First-principles data

crystal & symmetry & case & experimental value & theory & remark & result \\
\hline
MnFeBr$_{4}$ & - & 2D sheet, in-plane uniaxial ε = +4%, ⊥ shortest lattice translation, other dimensions kept constant & - & PBEsol & - & density of states at the Fermi level 0.867 states/eV per atom; spin polarisation near the Fermi level -100 %; largest spin moment on one atom 4.360 μB; energy relative to the unstrained cell 6.551 meV/atom; uniaxial stress, positive in tension 1.270 N/m \\
cristobalite-type BAsO$_{4}$ & - & (001) in-plane biaxial strain of +3% & - & PET-OMat-S (machine-learned potential) & - & energy relative to the unstrained cell 4.571 meV/atom; mean in-plane stress, positive in tension 2.027 GPa \\
orthorhombic ordered PtGe$_{0.5}$Si$_{0.5}$ & Pmn2$_{1}$ & under uniaxial strain of -1.5% in the [010] direction & - & PBEsol & - & lattice constant a 3.659 Å; lattice constant b 5.620 Å; lattice constant c 6.017 Å; density 13.18 g/cm³; mean distance to the nearest neighbour 2.450 Å; shortest distance from Ge to its first shell of neighbours 2.485 Å \\
Ag & - & - & shear modulus 30.3 GPa (fcc), Young's modulus 76 GPa (fcc), C11 124 GPa (single crystal, 300 K), C12 93 GPa (cubic, single crystal, 298 K, adiabatic) & r2SCAN+rVV10 & - & density of states within about 0.2 eV of the Fermi level 0.254 states/eV per atom; mean Fermi velocity 14.76 10⁵ m/s; shear modulus (Hill average) 33.83 GPa; Young's modulus (Hill average) 92.27 GPa; elastic constant C11 136.6 GPa; elastic constant C12 100.9 GPa \\
cubic MnO$_{2}$ & Fm$\bar{3}$m & - & - & LDA & - & magnetic moment 0.33 μB per atom \\
SnGe4Pb & P3m1 & - & - & r²SCAN & - & density 6.136 g/cm³; mean distance to the nearest neighbour 2.572 Å; lattice constant a 4.277 Å; lattice constant c 10.53 Å; mean distance from the Pb site to its 4 nearest neighbours 2.685 Å \\
orthorhombic PdIr$_{3}$GeSi & Pmma & P = 12 GPa & - & PBE & - & lattice constant a 5.408 Å; lattice constant b 3.873 Å; lattice constant c 7.962 Å; density 15.61 g/cm³; mean distance to the nearest neighbour 2.470 Å; shortest distance from Ge to its first shell of neighbours 2.441 Å \\
trigonal TlAlPAs & P3m1 & - & - & PBEsol & - & shear modulus (Hill average) 29.14 GPa; Young's modulus (Hill average) 75.66 GPa; elastic constant C11 102.9 GPa; elastic constant C12 45.04 GPa; elastic constant C13 34.82 GPa; elastic constant C33 127.5 GPa \\
monoclinic Co$_{3}$Ni$_{4}$Ag & P2/m & - & - & SevenNet-0 (machine-learned potential) & - & lowest optical phonon at the zone centre (negative if imaginary) 87.64 cm⁻¹ \\
ZrTiSi2 & Pmc21 & +2% uniaxial strain along [100], other dimensions held & - & LDA & - & density of states within about 0.2 eV of the Fermi level 0.288 states/eV per atom; energy relative to the unstrained cell 4.977 meV/atom; uniaxial stress, positive in tension 5.209 GPa \\
B27-TiB & - & (001) in-plane biaxial strain of -2% & - & PBEsol & - & density of states within about 0.2 eV of the Fermi level 0.494 states/eV per atom; energy relative to the unstrained cell 16.50 meV/atom; mean in-plane stress, positive in tension -11.94 GPa \\
antifluorite Li$_{2}$Te & - & - & - & r²SCAN & - & theoretical band gap 2.94 eV \\
cubic Li$_{2}$AuBi & Fm$\bar{3}$m & - & Li2AuBi (F-43m): volume 18.38 Å³/atom (diffraction) & LDA & - & volume 16.9 Å³ per atom \\
vacancy-ordered double perovskite Cs2SnCl6 & Fm-3m & +0.75% biaxial strain in the (001) plane & unstrained Cs2SnCl6 (Fm-3m): optical gap 4.66 eV (diffuse reflectance) & AM05 & - & theoretical smallest direct gap 2.825 eV \\
ScTi2V & Pmm2 & - & - & PBE & - & density 4.474 g/cm³; mean distance to the nearest neighbour 2.796 Å; lattice constant a 2.911 Å; lattice constant b 4.624 Å; lattice constant c 5.283 Å; mean distance from the Ti site to its 12 nearest neighbours 2.936 Å \\
NaAg3Li4S4 & P-43m & - & - & PBE & - & electron effective mass 0.20 electron masses \\
tetragonal Sr$_{2}$ZrSnO$_{6}$ & I4/m & (100) biaxial strain, ε$_{∥}$ = +1.5%, ε$_{⊥}$ = 0 & - & rigid-ion Morse (force field) & - & energy relative to the unstrained cell 7.127 meV/atom; mean in-plane stress, positive in tension 5.319 GPa \\
cubic Y$_{3}$ScAu$_{4}$ & Im$\bar{3}$m & - & - & PBE & - & density of states within about 0.2 eV of the Fermi level 0.642 states/eV per atom; shear modulus (Hill average) 28.55 GPa; Young's modulus (Hill average) 77.39 GPa; elastic constant C11 116.2 GPa; elastic constant C12 75.66 GPa; elastic constant C44 35.95 GPa \\
HgSbO2 & R-3m & - & - & PBE & doubtful & volume 22.6 Å³ per atom \\
HfCo2 & Fd-3m & - & - & LDA & - & magnetic moment 0.00 μB per atom \\
trigonal ordered GaSe$_{0.75}$S$_{0.25}$ & P3m1 & - & - & SevenNet-l3i5+D3(BJ) (machine-learned potential) & - & bulk modulus 36 GPa \\
gamma-Co$_{2}$SiO$_{4}$ & - & (001) in-plane biaxial strain of +1.5% & - & PBE & doubtful: the average over energy may be far from the value at the Fermi level itself, and can even change the other way & density of states within about 0.4 eV of the Fermi level 0.587 states/eV per atom \\
cubic Mn & Fm$\bar{3}$m & Fmmm input geometry & Mn (I-43m): volume 12.20 Å³/atom (diffraction) & PBEsol & - & volume 10.4 Å³ per atom \\
cubic PbHfO$_{3}$ & Pm$\bar{3}$m & Pm-3m starting model & PbHfO3 (perovskite, Pbam): band gap 3.4 eV (optical measurement) & HSE06 & - & theoretical smallest direct gap 3.544 eV \\